DFT results

| compound | space group | system | observed | method | computed VBM–CBM gap [eV] |
|---|---|---|---|---|---|
| K2TiCl2I4 | C2/m | - | - | hybrid DFT (HSE06) | 1.81 |
| BaTe | Pm-3m | -1% biaxial strain in the (001) plane | - | DFT (PBEsol) | 0.51 |
| Al6P2AsSb3 | P3m1 | +3% biaxial strain in the (11-20) plane, other dimensions held | - | hybrid DFT (HSE06) | 0.76 |
| CsNbO3 | P4mm | - | - | evGW0@PBEsol | 3.58 |
| tolovkite (IrSbS) | P2_13 | - | - | DFT (r2SCAN) | 1.70 |
| GaAl3N3Sb | Cm | - | - | hybrid DFT (HSE06) | 0.00 |
| Mg2SnSiP4 | I-4 | - | - | hybrid DFT (HSE06) | 2.36 |
| GaAl2Bi3 | Pmn2_1 | on the lattice of GaAl2Sb3 | - | B1WC | 0.45 |
| CaZn2As2 | P-3m1 | -3% biaxial strain in the (0001) plane, other dimensions held | - | PBE0 | 1.99 |
| InSc3Ag2 | P4/mmm | - | - | HISS | 0.00 |
| Al4NAs2Sb | I-42m | at 0.5 GPa | - | r2SCAN0 | 2.23 |
| Sr2Mn3As2O2 | I-4m2 | on the lattice of Ba2Mn3As2O2 | - | vdW-DF | 0.00 |
| Hg2InAlF4 | P1 | - | - | hybrid DFT (HSE06) | 0.45 |
| KYS2 | R-3m | +1% biaxial strain in the (11-20) plane | KYS2 (R-3m): band gap 4.01 eV (doped, band edge in photoluminescence excitation) | DD-r2SCANH | 4.13 |
| Ti2Ni | I4/mcm | - | - | DFT (r2SCAN) | 0.00 |
| Rb3RhH6 | Fm-3m | - | - | hybrid DFT (HSE06) | 4.59 |
| Mg3CaO4 | Cmmm | - | - | revTPSS | 4.00 |
| Ti2Al | P-62m | - | - | DFT (LDA) | 0.00 |
| ilmenite-type NaNbO3 | R-3 | -2% biaxial strain in the (0001) plane | unstrained NaNbO3 (Pbcm): band gap 3.4 eV (approximate typical value) | PBE0 | 6.52 |
| BaPtZn | P6_3/mmc | +2% uniaxial strain along [11-20] | - | DFT (r2SCAN) | 0.00 |
| Zn4As2IBr | I-4 | - | - | SCAN | 1.59 |
| Ag5Al3 | P4/mmm | - | - | r2SCAN+D3(BJ) | 0.00 |
| BSiPN4 | R3 | +1.5% biaxial strain in the (10-10) plane | - | DFT (PBEsol) | 3.99 |
| Sr5CaSn2O2 | I4/mmm | - | - | hybrid DFT (HSE06) | 0.00 |